DFT results

| compound | space group | case | measured | functional | remark | result |
|---|---|---|---|---|---|---|
| Ni7Al2Ga2 | P-6m2 | - | - | vdW-DF | - | density of states within about 0.4 eV of the Fermi level 0.635 states/eV per atom |
| In2GaAlS6 | P-6m2 | - | - | PBEsol | - | hole mass (harmonic mean over directions) 0.795 m_e |
| MoSTe | P63mc | - | - | SCAN | doubtful: it includes the strain energy of another functional's geometry | formation energy -0.6 eV per atom |
| GeV3C3Sn | Pmm2 | - | - | rSCAN | - | volume 15 Å³ per atom |
| Li2In2SeS3 | C2 | - | - | r2SCAN | - | mean distance from the Li site to its 4 nearest neighbours 2.470 Å |
| LaVTe4 | P2/m | - | - | HSE06 | - | largest spin moment on one atom 1.861 μB |
| CdCuO2 | P3m1 | uniaxial strain ∥ [0001]: +1.6% | - | LDA | - | density of states within about 0.2 eV of the Fermi level 0.726 states/eV per atom; largest spin moment on one atom 0.001 μB |
| calcite-type gallium borate | R-3c | - | volume 8.53 Å³/atom (100 K, diffraction) | PET-OMat-S (machine-learned potential) | - | volume 9 Å³ per atom |
| AlGa3P4 | P-43m | - | - | PBE0 | - | theoretical smallest direct gap 2.926 eV |
| Mn2Co2V2O9 | P-3c1 | - | - | PBE+U | - | formation energy -2.0 eV per atom |
| Ti2Mo2CN | I-4m2 | - | - | PBE | - | volume 13 Å³ per atom |
| Au5CuSn6 | P-3m1 | - | - | PBEsol | - | density of states within about 0.4 eV of the Fermi level 0.333 states/eV per atom |